Ni3O6S [R3] by SevenNet-0 (machine-learned potential) (remark: not the ground state) → volume 9.3 Å³ per atom
In3PAs2 [Imm2] by GFN1-xTB (tight binding) → volume 27.5 Å³ per atom
B20 cobalt monosilicide [P2_13] by GFN1-xTB (tight binding) → lowest optical phonon at the zone centre (negative if imaginary) 165.4 cm⁻¹
EuFeCo4 [Immm] by PBE+U → lattice constant a 5.113 Å, lattice constant b 7.764 Å, lattice constant c 8.852 Å
calcium strontium niobium oxide CaSrNb2O6 [Pmm2] by MACE-MPA-0 (machine-learned potential) → formation energy -2.87 eV per atom
Bi2Se2Te, sheet, +2% biaxial strain in its plane by GGA-PBE → ionization potential 6.03 eV
AlAs4B3 [Imm2] by LDA → theoretical band gap 0.42 eV
cobalt niobium oxide CoNbO4 [Cmmm] by CHGNet 0.3.0 (machine-learned potential) → volume 11.4 Å³ per atom [observed: CoNbO4 (C2/m): volume = 11.76 Å³/atom (diffraction)]
cobalt tantalum silicide Co3Ta2Si4 [P-3m1] by GGA-PBEsol → volume 14.0 Å³ per atom
In2BAlSb4 [P-4m2] by revTPSS (remark: doubtful: it includes the strain energy of another functional's geometry) → formation energy 0.23 eV per atom
NbN (niobium(III) nitride) [Fm-3m] by GGA-PBEsol → density of states within about 0.2 eV of the Fermi level 0.475 states/eV per atom, mean Fermi velocity 8.622 10⁵ m/s
yttrium nickel carbide YNiC2 [Amm2], -2% biaxial strain in the (001) plane by r²SCAN → volume 11.8 Å³ per atom